{"compound": "In2Mn2N3Cl3", "space_group": "No. 187", "method": "DFT-PBEsol", "remark": "doubtful: it includes the strain energy of another functional's geometry", "energy of formation [eV/atom]": -0.10}
{"compound": "CrO3", "space_group": "No. 40", "lab value": "optical gap = 2.0 eV (crystalline)", "method": "GW (G0W0@PBEsol)", "calculated smallest direct gap [eV]": 4.075}
{"compound": "CdGeO2", "space_group": "Pnma", "method": "rev-vdW-DF2", "calculated smallest direct gap [eV]": 2.045}
{"compound": "ZrRu3C", "space_group": "Pm-3m", "method": "DFT-PBE", "density of states within about 0.2 eV of the Fermi level [states/eV per atom]": 0.310, "shear modulus (Hill average) [GPa]": 160.2, "Young's modulus (Hill average) [GPa]": 399.0, "elastic constant C11 [GPa]": 514.5, "elastic constant C12 [GPa]": 134.7, "elastic constant C44 [GPa]": 142.9}
{"compound": "TiOsP", "space_group": "No. 189", "system": "-2% biaxial strain in the (10-10) plane", "method": "vdW-DF2", "energy relative to the unstrained cell [meV/atom]": 12.91, "mean in-plane stress, positive in tension [GPa]": -7.190}
{"compound": "TiSi", "space_group": "No. 221", "method": "DFT-r2SCAN", "volume [Å³/atom]": 14.9}
{"compound": "Pb2SnTiO6", "space_group": "Pmm2", "method": "DFT-PBEsol", "remark": "doubtful", "hole mass (harmonic mean over directions) [m_e]": 0.655}
{"compound": "Ga2Al2Sb3As", "space_group": "No. 160", "method": "DFT-PBE", "remark": "without LO-TO splitting", "top optical phonon [cm-1]": 341}
{"compound": "W2Se3Te", "system": "nanosheet", "method": "DFT-PBE", "remark": "doubtful", "electron affinity [eV]": 3.35}
{"compound": "Cd4SSe3", "space_group": "No. 25", "system": "at 2 GPa", "method": "DFT (LDA)", "remark": "doubtful", "density of states within about 0.2 eV of the Fermi level [states/eV per atom]": 0.198}
{"compound": "NbW2MoSe8", "space_group": "No. 25", "system": "-0.75% biaxial strain in the (010) plane", "method": "GFN1-xTB (tight binding)", "volume [Å³/atom]": 18.4}
{"compound": "Ge2SSe", "system": "nanosheet", "method": "DFT-PBEsol", "hole mass (harmonic mean over directions) [m_e]": 0.162}
{"compound": "hexagonal HgO", "system": "-0.75% biaxial strain in the (0001) plane", "lab value": "unstrained HgO (Imm2): volume = 16.13 Å³/atom (diffraction)", "method": "MACE-MPA-0+D3(BJ) (machine-learned potential)", "volume [Å³/atom]": 16.7}
{"compound": "CoNi4Cu5", "space_group": "No. 187", "system": "-1.5% biaxial strain in the (0001) plane", "method": "DFT-PBEsol", "remark": "doubtful", "lattice constant a [Å]": 2.421, "lattice constant c [Å]": 20.68, "density [g/cm³]": 9.670, "mean distance to the nearest neighbour [Å]": 2.421, "shortest distance from Co to its first shell of neighbours [Å]": 2.421, "longest distance from Co to its first shell of neighbours [Å]": 2.499}
{"compound": "fluorite-type CoSi2", "system": "+2% uniaxial strain along [111]", "method": "PET-OMat-S (machine-learned potential)", "energy relative to the unstrained cell [meV/atom]": 2.937, "uniaxial stress, positive in tension [GPa]": 3.340}
{"compound": "Zr3TiSi4", "space_group": "Pm", "method": "DFT-PBE", "density of states within about 0.2 eV of the Fermi level [states/eV per atom]": 0.283}
{"compound": "GaAlN2", "space_group": "Pmn21", "system": "-3% biaxial strain in the (100) plane", "method": "MACE-MPA-0 (machine-learned potential)", "volume [Å³/atom]": 10.7}
{"compound": "rock-salt TaC", "space_group": "Fm-3m", "system": "-1.5% uniaxial strain along [111]", "method": "DFT-PBEsol", "density of states at the Fermi level [states/eV per atom]": 0.315, "mean Fermi velocity [10⁵ m/s]": 9.587, "energy relative to the unstrained cell [meV/atom]": 3.267, "uniaxial stress, positive in tension [GPa]": -6.583}
{"compound": "Ge2BiSbTe5", "space_group": "No. 160", "system": "at 3 GPa", "method": "DFT (LDA)", "volume [Å³/atom]": 27.9}
{"compound": "β-Ge3N4", "system": "+1% biaxial strain in the (0001) plane", "method": "PET-OMat-S (machine-learned potential)", "volume [Å³/atom]": 12.9}
{"compound": "AgInAsCl", "space_group": "R3m", "method": "DFT-PBEsol", "volume [Å³/atom]": 27.3}
{"compound": "Mg2SnSiAs4", "space_group": "I-4", "system": "-2% biaxial strain in the (110) plane", "method": "DFT-HSE06", "remark": "doubtful: it includes the strain energy of another functional's geometry", "energy relative to the unstrained cell [meV/atom]": 6.534}
{"compound": "In3Au5O4", "space_group": "Cm", "method": "DFT-PBEsol", "density of states within about 0.4 eV of the Fermi level [states/eV per atom]": 0.175}
{"compound": "Mo2S3Se", "space_group": "No. 156", "system": "-3% biaxial strain in the (0001) plane", "method": "GFN1-xTB (tight binding)", "remark": "doubtful: it relaxed to a cell whose proportions differ from the given one's by over 8%", "mean electron mass [m_e]": 0.95}